Calculated properties

Task: estimate the PBE+D3(BJ) result for a 2D sheet of CuI (P3m1) (2 layers).
Answer: directionally averaged hole effective mass (harmonic mean) 0.521 m_0

Task: estimate the PBE result for Co$_{2}$Rh (P$\bar{3}$m1).
Answer: unit-cell parameter a 2.612 Å, c 6.263 Å, crystallographic density D$_{x}$ 9.905 g/cc, average distance from each atom to its closest neighbor 2.514 Å and smallest interatomic separation 2.465 Å

Experimentally, bulk AgCl (Fm-3m) has a smallest direct gap of 5.15 eV (single crystal, direct transition at zone centre).
Task: estimate the r2SCAN result for the (110) surface of rock-salt AgCl (Fm-3m) (21.2 Å film).
Answer: calculated E$_{g}$ (direct) 1.554 eV

Q: What does MACE-MPA-0 (machine-learned potential) give for SnGe$_{2}$C$_{3}$ (Imm2)?
A: The volume per atom is 13.3 Å^3/atom.

Task: estimate the LDA (VWN) result for a slab cut parallel to the (0001) plane of NiIr$_{2}$ (about 13 Å thick ({111} on the underlying cubic axes), with Rh for the outermost Ir).
Answer: net magnetic moment μ 0.30 Bohr magnetons per atom

When V (Im-3m) is measured, the volume is 13.78 Å³/atom (diffraction).
Q: What does WC give for V (Im-3m)?
A: The volume per atom is 13.0 Å^3/atom.

When TiC (Fm-3m) is measured, the mean surface energy is 1.19 J/m² (face).
Q: What does PBE give for B1 TiC (001) (13.0 Å film)?
A: The surface energy σ is 1.62 J/m^2.

Q: What does LDA give for BiBaO$_{2}$Cl (100) (Cmcm) (8.7 Å film)?
A: The E$_{vac}$ − E$_{VBM}$ is 4.92 eV.

Experimentally, SiO2 (amorphous) has a mean surface energy of 0.26 J/m² (siloxane (Si-O-Si) surface).
Task: estimate the SevenNet-l3i5 (machine-learned potential) result for a (110) slab of orthorhombic tridymite (SiO$_{2}$) (C222$_{1}$) (4.4 Å film).
Answer: surface energy σ 0.55 J/m^2

Q: What does r2SCAN give for Nb substituting for Ti in C54 TiSi2 (Fddd) (12.5% Nb)?
A: The unit-cell parameter a is 4.790 Å, the cell length b is 8.244 Å, the c is 8.541 Å, the ⟨d⟩ from the doped site to its 10 NNs is 2.695 Å and the relative change in volume per atom is 0.455 %.

Task: estimate the r2SCAN result for the (100) surface of CoAgSn2 (Pmn21) (3.9 Å film) (remark: doubtful: it includes the strain energy of another functional's geometry).
Answer: surface energy σ 0.69 J/m^2

Task: estimate the r2SCAN+D3(BJ) result for Ga$_{2}$ZnLi$_{5}$Na (Cm) (remark: doubtful: it includes the strain energy of another functional's geometry).
Answer: formation energy -0.16 eV atom⁻¹

Task: estimate the r2SCAN result for VTi$_{4}$N$_{5}$ (Immm).
Answer: density of states within about 0.2 eV of the Fermi energy 0.513 states/eV per atom

Q: What does PBEsol give for the Si$_{\mathrm{Ni}}^{0}$ defect in NiCoSi$_{4}$ (R$\bar{3}$m) (24-atom cell, from the pure elements)?
A: The defect formation energy is 3.13 eV.

Q: What does PBE give for As substituting for Si in A15 V3Si (Pm-3n) (12.5% As) (remark: doubtful)?
A: The density of states within about 0.4 eV of the Fermi energy is 1.109 states/eV per atom.

Q: What does r2SCAN+rVV10 give for TiBiRu2O6 (R3) (remark: doubtful: it includes the strain energy of another functional's geometry)?
A: The formation energy is -1.64 eV atom⁻¹.

Task: estimate the PBE result for the (110) surface of L10 AuAg (P4/mmm) (8.2 Å film).
Answer: surface energy σ 0.90 J/m^2

Task: estimate the PET-OMat-S (machine-learned potential) result for the W$_{\mathrm{Zr}}$ defect in TaZr$_{2}$C$_{2}$N (I4/mmm) (1 in 10).
Answer: ΔE$_{sub}$ 2.19 eV

Q: What does PBEsol give for the Hf$_{\mathrm{Lu}}$ defect in CdLu$_{2}$S$_{4}$ (I4$_{1}$/amd) (1 in 8)?
A: The unit-cell parameter a is 7.721 Å, the c is 10.89 Å, the ⟨d⟩ from the doped site to its 6 NNs is 2.552 Å and the relative change in volume per atom is -1.170 %.

Task: estimate the r2SCAN result for Ti$_{3}$HfN$_{2}$ (Amm2).
Answer: unit-cell parameter a 3.087 Å, cell length b 7.008 Å and c 7.252 Å

Q: What does r2SCAN give for a slab cut parallel to the (110) plane of Li (about 7 Å thick, with Ca for the outermost Li)?
A: The WF is 3.70 eV.

Task: estimate the PBE result for ScTaGa2Si2(1 0 0) surface (No. 5) (slab thickness = 6.7 Å) (remark: doubtful: the cell's symmetry or starting geometry may have kept it from a lower structure).
Answer: surface energy σ 1.23 J/m^2

In the lab, InGaO3 (β-Ga2O3 type, C2/m) shows a band gap of 3.3 eV (approximate).
Task: estimate the PBE+D4 result for InGaO3 (R-3).
Answer: calculated largest eigenvalue gap in the neighborhood of the Fermi level 1.698 eV and calculated E$_{LUMO}$ − E$_{HOMO}$ 1.698 eV

Task: estimate the PBE+D3 result for a 2D sheet of CdI2-type SnSe$_{2}$ (1 layer).
Answer: cleavage energy 0.34 J/m^2